Formula, Space group, Case, Method, Remark, Result, experiment
Zn3CdSn2O6, P4mm, -, r²SCAN+rVV10, -, mean atomic volume 15 Å³ per atom, -
Zr3Pt2NiSi3, P3m1, fixed Ti3Pt2NiSi3 cell, r²SCAN, -, θD from the mean sound velocity 418.8 K, -
monoclinic ZrO2, P21/c, -, HSE06, doubtful, harmonic mean of the directional hole effective masses 2.460 m_e, -
Ba2Sr2Se3Te, Pmmm, +2% biaxial (001) strain at constant perpendicular cell length, r²SCAN, doubtful, electron effective mass m* 0.41 m_e, -
Ni4B3, Pnma, -, r²SCAN, -, lattice parameter a 11.84 Å; unit-cell parameter b 2.979 Å; unit-cell edge length c 6.515 Å; theoretical density 7.720 g/cm³; mean NN distance 1.985 Å; minimum distance from Ni to its nearest neighbors 2.009 Å, "a = 11.954, b = 2.982, c = 6.568 Å (diffraction, on the paper's own axes), density = 7.55 g/cm³ (o-Ni4B3, orthorhombic)"
Hf2S, P63/mmc, +1.5% shear strain between [0001] and [11-20], HSE06, -, calculated band gap 0.0 eV, -
černýite (Cu2CdSnS4), -, "uniaxial ε_[100] = +1%, ε⊥ = 0", vdW-DF-cx, -, ΔE vs. the undeformed cell 1.081 meV per atom; applied uniaxial stress (σ > 0 for tension) 0.866 GPa, -
Ga4Se3S, Cm, "Cm chemical order, 44% hetero-pairs", PBEsol+D3(BJ), doubtful: it includes the strain energy of another functional's geometry, energy measured from that of the Cm ordering with an unlike-pair fraction of 39% -2.383 meV per atom, -
Hf6CN2, P-31m, -, r²SCAN+SOC, -, density of states N(E) averaged over approximately EF ± 0.2 eV 0.780 states/eV per atom, -
TaMo3, Immm, -, PBEsol, -, formation enthalpy -0.1 eV/atom, -
CoCuO4, Cmmm, -, HSE06, -, density of states N(E) averaged over approximately EF ± 0.2 eV 0.133 states/eV per atom; DOS spin polarization near EF -100 %; largest local magnetic moment (spin contribution) 1.112 μ_B, -
SrCaNb2O6, Pmn21, +2.25% uniaxial deformation along [010], BEEF-vdW, -, density of states N(E) averaged over approximately EF ± 0.4 eV 0.319 states/eV per atom, -
Ga2B6N5P3, P3m1, -, GFN1-xTB (tight binding), -, electron effective mass m* 0.59 m_e, -
AgZrPd2, P63/mmc, -, EAM (force field), without LO-TO splitting, highest Γ-point phonon frequency 196 1/cm, -
BaAg2SnSe2Te2, Fmm2, -, PET-OMAD-S (machine-learned potential), -, mean atomic volume 30 Å³ per atom, -
Fe5CoGa2, Pbam, -1% uniaxial deformation along [100], PBEsol+DMFT, -, largest local d moment surviving at long times in the paramagnet 1.842 μ_B; maximum short-time (τ = 0) d-shell moment 2.337 μ_B, -
C4H12F4O2Se2Sn2, P-1, -2.4% uniaxial deformation along [100], ωB97X, -, calculated lowest direct bandgap 9.651 eV, -
Ru2CuNiAl4, P4mm, -, r²SCAN, -, bulk elastic modulus 181 GPa, -
Ag7Cd, Fm-3m, -, SevenNet-0 (machine-learned potential), -, GH 15.33 GPa; polycrystalline Young's modulus (Hill) 43.46 GPa; stiffness matrix element C11 100.1 GPa; stiffness matrix element C12 80.97 GPa; stiffness matrix element C44 21.01 GPa; Poisson's ratio (Voigt–Reuss–Hill average) 0.417, -
W3MoO12, I4mm, -, HSE06, -, lattice parameter a 7.468 Å; unit-cell edge length c 7.989 Å; theoretical density 6.257 g/cm³; mean NN distance 1.805 Å; minimum distance from Mo to its nearest neighbors 1.698 Å; longest center-to-vertex distance in the Mo coordination polyhedron 1.884 Å, -
HfTiPt3Ni3, Fmmm, -, vdW-DF-cx, -, density of states N(E) averaged over approximately EF ± 0.4 eV 0.520 states/eV per atom, -
CaS2C2O6Br6, R-3, -, LDA, doubtful: it includes the strain energy of another functional's geometry, formation enthalpy -1.1 eV/atom, -
Zr3SnSi, Cmmm, -, HSE06, -, density of states N(E) averaged over approximately EF ± 0.2 eV 0.548 states/eV per atom, -
YRuAu, Imma, on the lattice of YRuIr, r²SCAN, -, mean NN distance 2.768 Å; average of the 6 shortest interatomic distances from the Au site 2.684 Å, -